In the lab, unstrained BiSe (Fm-3m) shows a volume of 26.87 Å³/atom (diffraction). With PET-MAD-S 1.6+D3(BJ) (machine-learned potential), we obtain for nevskite (BiSe) (-1.6% biaxial strain parallel to (0001)) an average volume per atom of 30 Å^3/atom.
With PET-MAD-S 1.6+D3(BJ) (machine-learned potential), we obtain for a two-dimensional (2D) nanosheet of S3Sb4SeTe2 (uniaxial strain εyy = +2.4%, y in-plane and ⊥ shortest lattice vector) an E(ε) − E(0) of 2.688 meV/atom and a 2D uniaxial stress σ (positive in tension) of 0.501 N/m.
With AM05, we obtain for Au3Co3O8 in R32, no. 155 an average DOS within approximately ±0.4 eV of the Fermi level of 0.774 states/eV per atom, a spin polarisation of the electronic states near the Fermi level of -68.13 % and a maximum local spin moment of 1.260 μ_B.
Experimentally, unstrained CoSi (P213) has a highest zone-centre phonon of 420 cm⁻¹ (single crystal, infrared reflectivity). With GGA-PBE, we obtain for CsCl-type CoSi (+3.6% biaxial strain parallel to (111)) (remark: without LO-TO splitting) a highest phonon wavenumber at q = 0 (without LO–TO splitting) of 335 cm-1.
With GGA-PBE, we obtain for O4TaV in P21, no. 4 a magnetic moment per atom of 0.3 μ_B/atom.
Calculations on ordered PdGe0.25Si0.75 in Pm, no. 6 with PET-OMat-S (machine-learned potential) yield a compression modulus of 137 GPa.
Calculations on Fe2Ni3Pt2 in I4/mmm, no. 139 with GGA-PBEsol yield a magnetic moment per atom of 1.2 μ_B/atom.
With GGA-PBEsol, we obtain for Cd3SSe2 in I-4m2, no. 119 an effective mass of electrons of 0.07 m₀.
Calculations on KAg2PS4 in I-42m with MACE-MPA-0 (machine-learned potential) (remark: without LO-TO splitting) yield a highest phonon wavenumber at q = 0 (without LO–TO splitting) of 458 cm-1.
With PBEsol+D3, we obtain for Ag3Bi2PS6 in P-3m1, no. 164 (remark: doubtful) an average DOS within approximately ±0.4 eV of the Fermi level of 0.097 states/eV per atom.
With GGA-PBEsol, we obtain for ordered Mg0.25Zn0.75O in Pmm2, no. 25 (+1.6% strain along the [100] axis, no transverse cell relaxation) an E(ε) − E(0) of 2.031 meV/atom and a uniaxial tensile stress (negative in compression) of 3.266 GPa.
With GGA-PBE, we obtain for Pt2Si in P63/mmc (at 4 GPa) an average DOS within approximately ±0.2 eV of the Fermi level of 0.425 states/eV per atom.
Calculations on O3SnZn in R32, no. 155 with MACE-MPA-0 (machine-learned potential) yield an average volume per atom of 12 Å^3/atom.
With revPBE+SOC, we obtain for Ge2PbSn in R3m, no. 160 a calculated bandgap energy of 0.0 eV.
In the lab, AlO3Y (perovskite, Pnma) shows a formation enthalpy of -1813.4 kJ/mol (298 K). Calculations on AlO3Y in R-3c, no. 167 (initialized in the R-3c phase) with MACE-MPA-0 (machine-learned potential) yield a ΔEf of -3.4 eV/atom.
Calculations on Sr2HfTiO6 in P4/m with GGA-PBE yield a hole conductivity effective mass (directional harmonic mean) of 1.251 m₀.
Calculations on zinc blende CHf in F-43m, no. 216 with SevenNet-l3i5 (machine-learned potential) yield an average volume per atom of 16 Å^3/atom.
Calculations on CrF7Tl2Zn in Ima2, no. 46 with PBE+U yield a ΔEf of -2.6 eV/atom.
Calculations on BiSbTe3 in R3m, no. 160 (uniaxially strained by +0.75% along [1-100]) with PBE+D3(BJ) (remark: doubtful: the gap is so narrow that the bands may be crossed or inverted) yield a calculated minimum direct band gap of 0.065 eV.
With GGA-PBEsol, we obtain for Cd4SSeTe2 in Pm, no. 6 a min. optical phonon freq. at Γ (imag. as negative) of 24.06 cm-1.
Calculations on ordered GaP0.4As0.6 in Imm2, no. 44 with r²SCAN yield an effective mass of electrons of 0.08 m₀.
In the lab, BaO3Zr (Pm-3m) shows a band gap of 5.3 eV (cubic perovskite). Calculations on cubic BaO3Zr with HSE06@PBE yield a calculated bandgap energy of 5.1 eV.
Calculations on ordered In0.75Ga0.25Sb in P-43m, no. 215 with GGA-PBE yield a compression modulus of 38 GPa.
With GGA-PBE, we obtain for Mg3ZnGe2Si2N8 in P1 an average volume per atom of 12 Å^3/atom.
Calculations on SrCu2O2 in I41/amd (+1% biaxial strain in the (110) plane) with r²SCAN yield a strain along the (110) plane normal of -1.308 %.
With GFN1-xTB (tight binding), we obtain for ordered Ga0.75Al0.25As in Amm2, no. 38 (-4.5% strain along the [001] axis, no transverse cell relaxation) an E(ε) − E(0) of 12.92 meV/atom and a uniaxial tensile stress (negative in compression) of -4.045 GPa.
Measurements on MnO4W (P2/c) find a volume of 11.53 Å³/atom (diffraction). With PBE+U, we obtain for wolframite-type MnO4W an average volume per atom of 12 Å^3/atom.
With PBE0@PBE, we obtain for ordered MoSe0.5Te1.5 in P3m1, no. 156 (2 GPa) a calculated minimum direct band gap of 2.097 eV.
Calculations on AuCuSn2 in P-3m1, no. 164 (uniaxially strained by -1.5% along [0001]) with GGA-PBEsol yield an average volume per atom of 20 Å^3/atom.
With PET-OMat-S (machine-learned potential), we obtain for PdAu4Cu3Sn4 in C2/m a compression modulus of 92 GPa.
With r²SCAN, we obtain for CdHgMn2S4 in P3m1 (remark: not the ground state) an average volume per atom of 24 Å^3/atom.
Calculations on CdMnSSe in R3m with GGA-PBEsol yield an a of 3.777 Å, a unit-cell parameter c of 18.72 Å, a theoretical density of 5.996 g/cm³, an average nearest-neighbor distance of 2.628 Å, a shortest bond length from S to its first coordination sphere of 2.565 Å and a longest center-to-vertex distance in the S coordination polyhedron of 2.719 Å.